First-principles data

PBEsol predicts that SrMgNBr (R-3m) has a calculated VBM–CBM gap of 2.08 eV.
HSE06 predicts that Sc3GaAlN5 (I4mm) has a calculated VBM–CBM gap of 1.41 eV.
PBEsol predicts that Ag2HgSiSe4 (I-42m) (under +6.75% shear between [110] and [001]) has a lowest optical phonon frequency at Γ (imaginary shown as negative) of 14.83 cm^-1.
HSE06 gives KHI2 (R-3m) a volume of 47.2 Å3/atom.
PBEsol predicts that LaRh2Pt3 (Cmmm) has a volume of 17.7 Å3/atom.
LDA gives Ag2ScBO4 (I-4) an average electron effective mass of 0.50 m₀.
r2SCAN gives HfO2 (Pca21) (uniaxial strain ε = -1% along [010]) a lattice parameter along the a axis of 5.239 Å, a lattice constant b of 4.958 Å, a lattice constant c of 5.049 Å, a mass density of 10.66 g/cm^3, an average distance from each atom to its closest neighbor of 2.047 Å and a minimum first-shell distance around Hf of 2.018 Å. As measured, unstrained HfO2 (phase not stated) has a density of 10.108 g/cm³ (X-ray diffraction).
MACE-MPA-0 (machine-learned potential) gives Y4AgAu3Te2 (Imm2) a Hill-averaged shear modulus GH of 20.64 GPa, a polycrystalline Young's modulus (Hill) of 56.13 GPa, a highest Γ-point phonon frequency of the simulation cell of 196.6 cm^-1, a formation energy referenced to the P-6m2 phases of Y2Ag2Te and Y2Au2Te of -10.69 meV/atom, a polycrystalline Poisson's ratio ν (Hill average) of 0.360 and an isotropic aggregate VP of 3.420 km/s.
r2SCAN gives Hg8Se5Te3 (P3m1) a mass density of 7.782 g/cm^3, an average distance from each atom to its closest neighbor of 2.717 Å, a lattice parameter along the a axis of 4.475 Å, a lattice constant c of 29.31 Å and a mean bond length between the Hg site and its 4 nearest neighbours of 2.745 Å.
PET-OMat-S (machine-learned potential) predicts that BaSrNb2O6 (Fm-3m) (at 7.5 gigapascals) (remark: without LO-TO splitting) has a maximum zone-center phonon frequency (no LO-TO splitting) of 800 cm^-1.
DD-r²SCANH predicts that Mg3CdTe4 (P-43m) (under uniaxial strain of -1.5% in the [111] direction, other dimensions fixed) has a calculated minimum direct band gap of 3.181 eV. When Mg3CdTe4 (alloy, F-43m) is measured, the band gap is 2.8 eV (film).
r²SCAN+rVV10 gives BaCa2I6 (R-3m) (in the BaPb2I6 lattice) (remark: without LO-TO splitting) a maximum zone-center phonon frequency (no LO-TO splitting) of 198 cm^-1.
MS-PBEl predicts that CaVO3 (R3c) (on the lattice of CaNbO3) has a net magnetization of 0.20 μB/atom.
HSE06 gives MgScCu4 (F-43m) (remark: without LO-TO splitting) a maximum zone-center phonon frequency (no LO-TO splitting) of 283 cm^-1.
HSE06 predicts that Mg2PbGePAs3 (P1) (in the Mg2SnPbPAs3 lattice) has an average distance from each atom to its closest neighbor of 2.507 Å and a mean bond length between the Ge site and its 4 nearest neighbours of 2.452 Å.
r2SCAN gives MnAu5 (P-62m) a net magnetization of 0.75 μB/atom.